Calculations on rhombohedral potassium metaniobate (under biaxial strain of -1.5% in the (11-20) plane) with SCAN+rVV10 yield a computed lowest direct band-gap energy E_dir of 3.401 eV.
Calculations on wurtzite-stannite CZGeS with HSEsol yield a computed lowest direct band-gap energy E_dir of 1.747 eV. Experiment gives it a smallest direct gap of 2.38 eV (300 K, electrolyte electroreflectance).
With LDA, we obtain for AlCo2Ga2 [P-3m1, trigonal] a density of states within about 0.2 eV of the Fermi energy of 0.772 states/eV per atom.
With SCAN+rVV10, we obtain for Ir6ScV [P4/mmm, tetragonal] (strained +1.5% in shear between [100] and [001]) a density of states within about 0.2 eV of the Fermi energy of 0.705 states/eV per atom.
Calculations on C4H5N3O2 [P1] with r2SCAN+D3(BJ) yield an electron band mass of 2.65 mₑ.
Calculations on Cd5OS4 [I-4m2] with r2SCAN yield a formation energy from the elements of -0.84 eV atom⁻¹.
With LDA, we obtain for a nanosheet of SnS2 (stannic sulfide) (biaxial in-plane strain ε = +1.2%) a lowest zone-center optical phonon frequency (negative if imaginary) of 196.5 cm-1.
Calculations on Hf2N5NbTi2 [R-3m, rhombohedral] (under biaxial strain of +1.2% in the (0001) plane) with r2SCAN yield a density of states within about 0.2 eV of the Fermi energy of 0.355 states/eV per atom, a strain-induced change in total energy of 4.649 meV atom⁻¹ and a mean in-plane stress σ∥ (positive = tensile) of 5.761 GPa.